With HSE06, we obtain for Ca₃MgN (Pm3̄m, No. 221) a computed electronic band gap of 0.00 eV. With vdW-DF-C09, we obtain for K₂MgSiS₄ (I4̄2m, No. 121) (remark: without LO-TO splitting) a highest optical phonon frequency at Γ of 501 cm^-1. Calculations on MnSi (Pm-3m) with r²SCAN yield a c44 of 151.7 GPa, a Poisson's ratio from the Hill-averaged bulk and shear moduli of 0.285, a polycrystalline P-wave velocity of 8.120 km s⁻¹, a polycrystalline shear wave velocity of 4.452 km s⁻¹ and a ΘD (elastic) of 673.2 K. Experiment gives MnSi (P213) a Debye temperature of 660 K (single crystal, from elastic constants, from measured low-temperature elastic constants). Calculations on HfNbPtS6 (P3m1) (on the lattice of HfTiPtS6) with rVV10 yield a density of states N(E) averaged over approximately EF ± 0.2 eV of 0.307 states/eV per atom. Calculations on θ-TaN (P6̄m2, No. 187) (+1.5% biaxial strain parallel to (101̄0), zero out-of-plane strain) with PET-MAD-S 1.6 (machine-learned potential) yield an elastic strain energy of 10.27 meV atom⁻¹ and a mean in-plane normal stress in the tension-positive convention of 9.844 GPa. Calculations on YRh₃Ga₂ (P6/mmm, No. 191) with rev-vdW-DF2 (remark: doubtful) yield a density of states N(E) averaged over approximately EF ± 0.2 eV of 0.600 states/eV per atom. With PBEsol, we obtain for MgLaSn (I4/mmm, No. 139) a c33 of 112.2 GPa, a c44 of 24.65 GPa, a Poisson's ratio from the Hill-averaged bulk and shear moduli of 0.244, a polycrystalline P-wave velocity of 4.226 km s⁻¹, a polycrystalline shear wave velocity of 2.460 km s⁻¹ and a ΘD (elastic) of 267.9 K. With HSE06, we obtain for BaSnF₆ (R3̄m, No. 166) (-1% axial strain in the [112̄0] direction) a computed electronic band gap of 7.61 eV. With PET-OMat-S (machine-learned potential), we obtain for Y₂LaSi₆ (P6/mmm, No. 191) a compression modulus of 77 GPa. With AFQMC, we obtain for CsHSe (P2₁/m, No. 11) a cohesive energy of 2.773 eV/atom. With r²SCAN, we obtain for InPbSb2 (R-3m) an average volume per atom of 29.8 Å³ per atom. Calculations on Ti₃Co (P6₃/mmc, No. 194) with HSE12s (remark: doubtful: it relaxed to a cell whose proportions differ from the given one's by over 8%) yield a computed electronic band gap of 0.00 eV. As measured, Ti3Co (phase not stated) has a band gap of 0 eV (a metal, no gap).